monoclinic LaLi₂AlO₄ (space group #12), at 10 GPa / PBEsol / hole mass (harmonic mean over directions) 1.318 m_e
Ge₂SbScSe₅, 2D sheet, -2% biaxial strain in its plane / r2SCAN (remark: doubtful) / electron affinity 3.81 eV
Al2O3 (space group R3m), -2.4% uniaxial strain along [0001] / PET-MAD-S 1.6+D3(BJ) (machine-learned potential) / volume 8.8 Å³ per atom; vs observed: unstrained Al2O3 (R-3c): volume 8.47 Å³/atom (diffraction)
orthorhombic Co₃Ni₂Si₁₀ (space group #71) / LDA (remark: doubtful: it includes the strain energy of another functional's geometry) / formation energy -0.59 eV per atom
orthorhombic CdZn₂HgSe₂Te₂ (space group #35) / PBE (remark: doubtful: the gap is so narrow that the bands may be crossed or inverted) / computed smallest direct gap 0.082 eV
Mg3Cd4SeTe6 (space group Cm) / optB86b-vdW / electron effective mass 0.12 electron masses
orthorhombic Ag₁₂Sn₃Sb (space group #25), +1.5% uniaxial strain along [100] / MS2 / density of states within about 0.4 eV of the Fermi level 0.251 states/eV per atom
orthorhombic KYNiO₃ (space group #44) / PET-OMAD-S (machine-learned potential) / volume 12.7 Å³ per atom
rhombohedral Cd₂HfTiO₆ (space group #146), +1% biaxial strain in the (0001) plane / PBEsol / volume 12.0 Å³ per atom
orthorhombic Ga₂AlP₃ (space group #36), +1.6% biaxial strain in the (100) plane / PBEsol / electron effective mass 0.34 electron masses
monoclinic Au₂Ag₃In₅Sn₂ (space group #8), +2% biaxial strain in the (001) plane, other dimensions held / PBEsol / density of states within about 0.4 eV of the Fermi level 0.377 states/eV per atom
rhombohedral Hg₂Mg₃S₄Se (space group #160), -1% biaxial strain in the (0001) plane / PW91 / computed smallest direct gap 0.466 eV
tetragonal IrPtAl₂ (space group #123) / SevenNet-0 (machine-learned potential) / volume 14.2 Å³ per atom
Ta4NbC5 (space group R-3m) / PW91 / density of states within about 0.2 eV of the Fermi level 0.354 states/eV per atom
Sn₃GeSSe₇, 2D sheet / PBEsol / computed smallest direct gap 0.526 eV
tetragonal HfSnO₄ (space group #141) / PBE / lowest optical phonon at the zone centre (negative if imaginary) 75.20 cm⁻¹ / mean electronic relative permittivity 4.886 / long-wavelength refractive index (mean over directions) 2.210 / birefringence (extraordinary less ordinary index) 0.232
trigonal InYO₃ (space group #156) / PBEsol (remark: doubtful) / hole mass (harmonic mean over directions) 0.957 m_e
NaLiBr2 (space group P4/mmm) / PBEsol / computed smallest direct gap 4.361 eV
cubic SnGe (space group #216) / MS2 (remark: without LO-TO splitting) / highest zone-center phonon 238 cm⁻¹
kyawthuite (BiSbO₄) (space group #15), +2.4% shear strain between [010] and [001] / HSE06@PBE / computed smallest direct gap 4.443 eV
Sr2CaHf2O7 (space group I4mm), at 1.5 GPa / PBE / electron effective mass 0.51 electron masses
trigonal CaCd₂P₂ (space group #164), at 6 GPa / PBE / electron effective mass 0.15 electron masses
Bi₅SbS₉, 2D sheet, +1% biaxial strain in its plane / LAK / electron affinity 5.13 eV
hexagonal BaHfNi₄Al₆ (space group #191), -1% uniaxial strain along [1-100] / LDA / computed band gap 0.00 eV